Calculated properties

crystal & space group & system & observed & method & remark & average volume per atom [Å³ per atom] \\
\hline
SrRu2O6 & P-31m & - & - & LDA & - & 12.9 \\
triclinic Ag2Sn & P-1 & - & - & HSE06 & - & 20.1 \\
monoclinic Sr3Ca3CoCu2Al3 & Cm & under 1 GPa pressure & - & HSE06 & - & 30.0 \\
tetragonal Sr2ZnTe2F2 & P-4m2 & biaxial ε∥ = +3.6%, (100) plane & - & PBEsol & - & 24.5 \\
rock-salt CaO & Fm-3m & biaxial ε∥ = -2%, (111) plane & unstrained CaO (Fm-3m): volume = 13.92 Å³/atom (300 K, diffraction) & r²SCAN & - & 13.5 \\
monoclinic CsRb2Ir3Te6 & Cm & - & - & HSE06 & - & 29.8 \\
trigonal CsLiCdO2 & P3m1 & - & - & vdW-DF-cx & - & 16.8 \\
cubic NbZrMo4 & F-43m & - & - & r²SCAN & - & 17.7 \\
orthorhombic LaYPd2 & Amm2 & - & - & GAM & doubtful: it relaxed to a cell whose proportions differ from the given one's by over 8% & 25.3 \\
NiAs-type ScTe & P63/mmc & under uniaxial strain of +1.5% in the [11-20] direction & - & HSE06 & - & 25.5 \\
cubic PdIn2 & Fm-3m & - & - & TM & - & 21.4 \\
orthorhombic CoRh & Amm2 & - & - & r²SCAN & doubtful & 12.6 \\
trigonal HfSnS4 & P3m1 & biaxial ε∥ = +1.5%, (0001) plane & - & rev-vdW-DF2 & - & 23.4 \\
h-BN-type ZnO & P63/mmc & - & ZnO (P63mc): volume = 11.90 Å³/atom (298 K, diffraction) & r²SCAN & - & 11.3 \\
MgCu2SiSeTe3 & Cm & - & - & PBEsol & - & 25.7 \\
tetragonal AgBGeO4 & I-4 & - & - & PBEsol & - & 11.8 \\
infinite-layer LaNiO2 & - & biaxial ε∥ = -3%, (100) plane & - & HSE06 & doubtful & 12.6 \\
SrRuGa & P4/nmm & - & - & r²SCAN & - & 23.8 \\
monoclinic ordered AlSi0.75Ge0.25P & Cm & - & - & HSE06 & - & 20.7 \\
MgB2GeN4 & I-42m & -1.2% uniaxial strain along [100] & - & MACE-MPA-0 (machine-learned potential) & - & 8.6 \\
tetragonal K2MgTiTe4 & I-42m & - & - & r²SCAN & - & 34.2 \\
tetragonal AgHg2InSe4 & I-42m & - & - & PBEsol & - & 28.1 \\
monoclinic PbCdSn2Se4 & C2/m & biaxial ε∥ = -1.5%, (010) plane & - & r²SCAN & - & 26.5 \\
cubic Ta2MnRu & Fm-3m & - & - & revTPSS & - & 14.8 \\
orthorhombic BaPtAu4 & Cmmm & - & - & SevenNet-0 (machine-learned potential) & - & 22.5 \\
monoclinic BeCd3Te4 & Cm & - & - & PBEsol & - & 30.9 \\
rhombohedral ordered Ga0.2In0.8As0.6Sb0.4 & R3m & - & - & HSEsol & - & 28.9 \\
B19 MoRh & Pmma & - & - & PBEsol & - & 14.2 \\
Ti4C3N & Pm-3m & - & - & BEEF-vdW & - & 10.0 \\
triclinic Zn2SnSiBiAs3 & P1 & - & - & HSE06 & - & 25.5 \\
tetragonal BaCu2P2 & P4/nmm & - & - & r²SCAN & - & 18.2 \\
tetragonal NaAgMgSnS4 & I-4 & - & - & BLYP & - & 27.2 \\